Calculated properties

HSE03 predicts that a nanosheet of AsSbSTe₂ has a computed band gap of 1.17 eV.
PBE predicts that HfSnO4 (P2/c) (-3.6% biaxial strain in the (010) plane, other dimensions held) has an E(ε) − E(0) of 42.76 meV per atom and an average in-plane stress (σ_xx + σ_yy)/2 (tensile > 0) of -13.96 GPa.
MS2 gives bcc Mo a DOS(E_F) of 0.568 states/eV per atom and a mean magnitude of the group velocity on the Fermi surface of 8.182 10⁵ m/s.
PBEsol gives ZrNb5N6 (R32) (at 3 GPa) a cell length a of 5.160 Å, a lattice parameter c of 16.44 Å, a ρ_calc of 8.409 g/cm³, a ⟨d_NN⟩ of 2.176 Å, a shortest Nb nearest-neighbour distance of 2.164 Å and a longest Nb–neighbour distance in the first coordination sphere of 2.204 Å.
PBE gives TaWO4 (Cmmm) (+1% biaxial strain in the (001) plane) a mean atomic volume of 11.8 Å3/atom.
PBEsol gives SiSn (F-43m) a conduction-band effective mass of 0.13 m0.
r2SCAN gives trigonal CoPd₃Cu₂Sn₆ (No. 164) (uniaxial [0001] strain of -1%) (remark: doubtful: the average over energy may be far from the value at the Fermi level itself, and can even change the other way) a density of states within about 0.4 eV of the Fermi energy of 0.481 states/eV per atom.
HSE06 predicts that orthorhombic Al₃B₅N₈ (No. 38) (2 GPa) has a computed band gap of 4.11 eV.
PET-OMat-S (machine-learned potential) gives monoclinic AlB₃P₄ (No. 12) (remark: doubtful: it includes the strain energy of another functional's geometry) a formation energy of 0.02 eV/atom.
LDA predicts that orthorhombic B₃N₂P (No. 44) has a formation energy of -0.77 eV/atom.
HSE06@PBE gives trigonal In₃GaSe₄ (No. 156) ((112̄0) biaxial strain, ε = +0.5%) a computed direct gap E_g,dir of 0.957 eV.
LDA gives orthorhombic MnGeO₄ (No. 65) (in the unit cell of MnSnO₄) a ⟨d_NN⟩ of 1.944 Å and a mean bond length between the Ge site and its 6 nearest neighbours of 1.971 Å.
Measurements on unstrained Si3N4 (P31c) find a volume of 10.49 Å³/atom (diffraction). SevenNet-l3i5 (machine-learned potential) gives α-Si₃N₄ ((0001) biaxial strain, ε = +2%) a mean atomic volume of 11.0 Å3/atom.
Measurements on unstrained ZnO (P63mc) find a volume of 11.90 Å³/atom (293 K, diffraction). vdW-DF2 predicts that ZnO (P42/mnm) (-2.25% uniaxial strain along [100]) has a mean atomic volume of 13.5 Å3/atom.
PET-MAD-S 1.6 (machine-learned potential) gives hexagonal SrZrZn₆Ge₃ (No. 174) a polycrystalline shear modulus in the Voigt-Reuss-Hill approximation of 44.42 GPa, an E_VRH of 112.8 GPa, an elastic stiffness constant C11 of 154.2 GPa, an elastic stiffness constant C12 of 55.16 GPa, an elastic stiffness constant C13 of 50.08 GPa and an elastic stiffness constant C33 of 120.4 GPa.
MACE-MPA-0 (machine-learned potential) gives tetragonal CsLaHf₂O₆ (No. 123) an elastic stiffness constant C44 of 80.47 GPa, an isotropic Poisson ratio (VRH) of 0.275, a longitudinal sound velocity v_l (polycrystalline) of 5.895 km s⁻¹, a speed of sound (shear waves, polycrystal) of 3.285 km s⁻¹ and a Debye temperature from elastic wave velocities of 446.7 K.
PBE predicts that FeTeS (P21/c) has a cell length a of 5.889 Å, a b-axis length of 5.926 Å, a lattice parameter c of 5.969 Å, a ρ_calc of 6.895 g/cm³, a ⟨d_NN⟩ of 2.395 Å and a cell angle beta (conventional cell) of 94.73 °.
PBEsol gives rhombohedral HgZnO₂ (No. 160) a mean atomic volume of 14.2 Å3/atom.
PBE+U gives tetragonal Ag₂Cr₂MnO₇ (No. 113) a magnetization M of 0.58 Bohr magnetons per atom.
LDA gives trigonal Cu₂InAlO₄ (No. 164) a mean atomic volume of 11.4 Å3/atom.
When unstrained Ga0.5In0.5P (alloy, F-43m) is measured, the band gap is 1.9 eV (298 K, direct, random alloy (disordered Ga/In)). HSE06@PBE predicts that orthorhombic InGaP₂ (No. 31) (shear strain of +1.5% between the [001] and [100] directions) has a computed direct gap E_g,dir of 1.717 eV.
r2SCAN predicts that trigonal SnSi₄C₃Ge₂ (No. 156) (2.5 GPa) has a computed band gap of 0.00 eV.
PET-MAD-S 1.6+D3(BJ) (machine-learned potential) predicts that trigonal Al₃AsSb₂ (No. 156) has a mean atomic volume of 26.9 Å3/atom.
PBEsol predicts that Pb4CCl4 (I4/mmm) (on the lattice of Cd4CCl4) (remark: doubtful) has a density of states within about 0.2 eV of the Fermi energy of 0.298 states/eV per atom.